First-principles data

crystal; symmetry; system; measured; theory; remark; result
Ag3Cu5O4; C2/m; -; -; r²SCAN+U; -; average volume per atom 14.7 Å^3/atom
cubic Bi₄ThAc₃; Pm-3m; -; -; r2SCAN; -; average volume per atom 38.9 Å^3/atom
monoclinic Sc₄Ca₂SiS₅; P2/m; -; -; r2SCAN; -; average volume per atom 19.8 Å^3/atom
(011)-oriented orthorhombic GaZnGeN₃ surface; C222₁; -; -; r2SCAN; -; specific surface energy 1.96 J/m2
scheelite-type strontium molybdate; -; -; -; HSE06; -; net spin moment 0.00 Bohr magnetons per atom
trigonal K₃V₄O₁₃B; P3; -; -; HSEsol; -; average volume per atom 14.6 Å^3/atom
hexagonal AuCo₂CuO₄; P-6m2; temperature: 300, mass of: Au, mass: 107.9; -; Boltzmann equation in r²SCAN+U, with Au's mass set to 107.9; -; "fraction of κ_L due to wave-like tunneling at room temperature from the r2SCAN+U Boltzmann transport equation with one element's atomic mass altered 0.18 %; four-phonon scattering fraction for heat-carrying phonons at room temperature (BTE, r2SCAN+U, one element's mass changed) 7.3 %; κ-weighted median phonon MFP at room temperature with mass substitution on one element (Boltzmann transport, r2SCAN with Hubbard U) 84.4 nm; lattice thermal conductivity along the a axis at room temperature from the Boltzmann transport equation using r²SCAN+U, with the mass of one element altered 88.00 W/mK; b-axis lattice thermal conductivity κ_l at room temperature from Boltzmann transport theory in r2SCAN+U, with one element assigned a different mass 88.00 W/mK; c-axis lattice thermal conductivity at room temperature from the Boltzmann transport equation in r2SCAN+U with the atomic mass of one element modified 53.63 W/mK"
cubic AlCaSrGeO₆; F-43m; -; -; r²SCAN+rVV10; -; "shear modulus 117 GPa; Young's modulus 291 GPa"
monoclinic InMg₃N₃; P2/m; -; -; r2SCAN; -; enthalpy of formation -0.64 eV/atom
monoclinic CuNaSiS₃; Cc; -; -; DD-RSH-CAM with spin-orbit coupling; -; theoretical electronic band gap 4.31 eV
monoclinic AgTe₇; C2; -; -; r²SCAN+rVV10; -; net spin moment 0.00 Bohr magnetons per atom
Ta3Os; P4/mmm; -; -; PBEsol; -; enthalpy of formation -0.26 eV/atom
(021)-oriented orthorhombic GaLaGeO₅ surface; Pbam; -; -; r2SCAN; -; E_vac − E_VBM 6.59 eV
rhombohedral TaK₃S₄; R3m; -; TaK3S4 (Pnma): volume = 29.71 Å³/atom (293 K, diffraction); r²SCAN+rVV10; -; average volume per atom 27.9 Å^3/atom
spinel Ti₂LiO₄; Fd-3m; double counting: following, bands: r2scan, kelvin: 600, wavelength: 633; -; r²SCAN+DMFT at 600 K with no U on the anions, paramagnetic, from the conductivity under 0.5 eV; -; effective plasma frequency ω_p from the DMFT optical spectral weight below 0.5 eV 2.20 eV
triclinic Sm₂Hg₂W₃O₁₆S; P1; -; -; HSE06; 4f levels left out; "theoretical direct band gap 4.20 eV; bandgap calculated with spin–orbit coupling (SOC) 4.07 eV"
X2-yttrium monosilicate; -; -; bulk modulus = 108 GPa (polycrystal, impulse excitation); r2SCAN; -; bulk modulus 99 GPa
La3Cu3BiSb3; R3c; -; -; r2SCAN; -; "shear modulus 48 GPa; Young's modulus 117 GPa"
tetragonal Be₃ZnSe₄; I-42m; carriers: holes; -; a model fitted to full electron-phonon transport (PBEsol, on bands fitted to HSE06's, with spin-orbit coupling); -; maximum p-type power factor (direction-averaged, from a model fitted to full matrix elements) 10 μW/(cm K²)
rhombohedral Nb₃TiO₆; R-3; -; -; r2SCAN; -; enthalpy of formation -2.80 eV/atom
(100)-oriented monoclinic PdTl₂As₂Se₅ surface; C2/c; -; -; r²SCAN+rVV10; -; E_vac − E_VBM 4.67 eV
monoclinic WDy₂O₆; C2/c; -; -; r2SCAN; -; "ρ 8.84 g/cm3; formation energy with respect to competing phases 14 meV per atom"
V3SiB6O12NI; I-4c2; -; -; r²SCAN+U; the magnetic order is undecided; "site magnetic moment (max.) 2.27 Bohr magnetons; saturation magnetic polarisation J_s 0.00 T; energy by which FM order is favored over the best competing order 0.0 meV per magnetic atom"
tetragonal Ga₆AuY; P4/mmm; element: Y; -; r²SCAN, harmonic; -; "min ω_opt(Γ) (r2SCAN, < 0 if imaginary) 17 cm⁻¹; r2SCAN frequency of the highest-lying Γ phonon before the LO-TO correction 266 cm⁻¹; lowest phonon frequency at cell-doubling wave vectors from r2SCAN (negative values denote imaginary modes) 25 cm⁻¹; softest unstable phonon frequency calculated with the r2SCAN functional (negative, or 0 if there is none) 0 cm⁻¹; max. phonon freq. (r2SCAN) 275 cm⁻¹; phonon DOS centroid (r2SCAN) 126 cm⁻¹"
Sr2CoSbO6; P-1; -; -; r²SCAN+U; -; net spin moment 0.00 Bohr magnetons per atom
ScH3; R-3c; -; -; HSE06; -; theoretical electronic band gap 2.01 eV
2H-barium nickelate; -; -; -; r²SCAN, harmonic; -; "min ω_opt(Γ) (r2SCAN, < 0 if imaginary) 32 cm⁻¹; r2SCAN frequency of the highest-lying Γ phonon before the LO-TO correction 648 cm⁻¹; lowest phonon frequency at cell-doubling wave vectors from r2SCAN (negative values denote imaginary modes) -19 cm⁻¹; softest unstable phonon frequency calculated with the r2SCAN functional (negative, or 0 if there is none) -19 cm⁻¹; max. phonon freq. (r2SCAN) 660 cm⁻¹"
orthorhombic IrScSeS₂; Pnma; -; -; HSE06+D3; -; average volume per atom 17.4 Å^3/atom
NaV4O9; Pc; -; -; r²SCAN+U; -; enthalpy of formation -2.40 eV/atom
Y2MnCo3; R-3m; (11-23) surface; -; r2SCAN; -; specific surface energy 1.42 J/m2
rhombohedral BaSbO₃; R-3; -; -; r²SCAN+rVV10; -; enthalpy of formation -2.28 eV/atom
TiTaIrPtGe2; Pmc21; -; -; HSE06; -; theoretical electronic band gap 0.00 eV